Crystal, Symmetry, Case, Theory, Remark, Average volume per atom [A^3/atom], measured
tetragonal TiSiO₄, I4₁md, under biaxial strain of -1.5% in the (100) plane, MACE-MPA-0 (machine-learned potential), -, 9, -
diamond-cubic Ge, Fd-3m, -, vdW-DF2, -, 27, "volume = 22.64 Å³/atom (298 K, diffraction)"
tetragonal LuScAlN₃ (lutetium scandium aluminum nitride), I4mm, -, PET-OMat-S (machine-learned potential), -, 11, -
hexagonal intermetallic CrAl₅, P6₃22, -, MACE-MPA-0 (machine-learned potential), -, 15, -
rhombohedral CdZnSi₂O₆, R3, under uniaxial strain of +3% in the [11̄00] direction, PBEsol, -, 10, -
cubic BaTaO₃ (barium tantalum oxide), Pm3̄m, -, PBE, -, 14, -
tetragonal Au₄VO₄ (gold vanadium oxide), I4̄2m, -, PBEsol, -, 15, -
cubic intermetallic LuMg₃, Pm3̄m, -, SevenNet-0 (machine-learned potential), -, 25, -
NbAs, P63/mmc, -, PET-OMAD-S (machine-learned potential), -, 17, NbAs (I41md): volume = 17.39 Å³/atom (diffraction)
tetragonal BaCaTi₂O₆ (barium calcium titanium oxide), P4/mmm, under biaxial strain of -2.4% in the (110) plane, LDA, -, 11, -
trigonal intermetallic Al₂Ni, P3̄m1, -, EAM (force field), doubtful: it relaxed to a cell whose proportions differ from the given one's by over 8%, 15, -
monoclinic HfW₂MoO₈ (hafnium tungsten molybdenum oxide), P2/m, -, AM05, -, 11, -
trigonal Mg₃Zn₅O₈ (magnesium zinc oxide), P3m1, "38% unlike-species pairs, P3m1 ordering", PBEsol, -, 12, -
tetragonal intermetallic Y₄Pd₄AlBi, P4/m, under uniaxial strain of -3% in the [100] direction, MACE-MPA-0 (machine-learned potential), -, 22, -
tetragonal AuAlS₂ (gold aluminum sulfide), P4/mmm, under biaxial strain of -0.5% in the (010) plane, rev-vdW-DF2, -, 17, -
orthorhombic TiZr₃O₈ (titanium zirconium oxide), Pmm2, -, PBE, -, 11, -
orthorhombic SiSn₃Se₈, Cmmm, at 1 gigapascals, PET-OMAD-S (machine-learned potential), -, 25, -
hexagonal PbZrSe₃ (lead zirconium selenide), P6₃/mmc, -, PET-OMAD-S (machine-learned potential), -, 26, -
rhombohedral ZrNbCN, R3m, under uniaxial strain of +3% in the [112̄0] direction, PET-MAD-S 1.6 (machine-learned potential), -, 12, -
Sn2SSe, P4/mmm, -, optB88-vdW, -, 27, -
orthorhombic PbSnF₄ (lead tin fluoride), C222₁, under biaxial strain of +1% in the (010) plane, PBEsol, -, 18, -
GeSi5, I-4m2, -, PBEsol, -, 20, -
orthorhombic Hf₃ZrO₈ (hafnium zirconium oxide), Pmm2, at 6 gigapascals, PBEsol, -, 11, -
trigonal CuGaO₂ (copper gallium oxide), P3m1, under biaxial strain of +0.5% in the (0001) plane, PBE+D3(BJ), -, 12, unstrained CuGaO2 (R-3m): volume = 11.32 Å³/atom (diffraction)
trigonal Nb₂Se₃Te, P3̄m1, "20% unlike-species pairs, P3̄m1 ordering", PBE+D3(BJ), -, 21, -
tetragonal Cr₃Os₅B₂ (chromium osmium boride), P4/mbm, -, PBE, -, 12, -
cubic HfZr₃C₄ (hafnium zirconium carbide), Pm3̄m, under biaxial strain of -1.2% in the (110) plane, PET-OMat-S (machine-learned potential), -, 13, -
rhombohedral Fe₂Pt₂SnSb (iron platinum tin antimonide), R3m, -, PBEsol, -, 19, -
hexagonal AgGeN, P6₃mc, -, PET-OMat-S (machine-learned potential), -, 15, -
monoclinic SiMo₄Ge₇, Pm, under biaxial strain of +0.5% in the (001) plane, r²SCAN, -, 16, -
SnGe, F-43m, -, PBE, -, 31, -
hexagonal intermetallic MnFe₃, P6̄m2, -, PBEsol, -, 10, -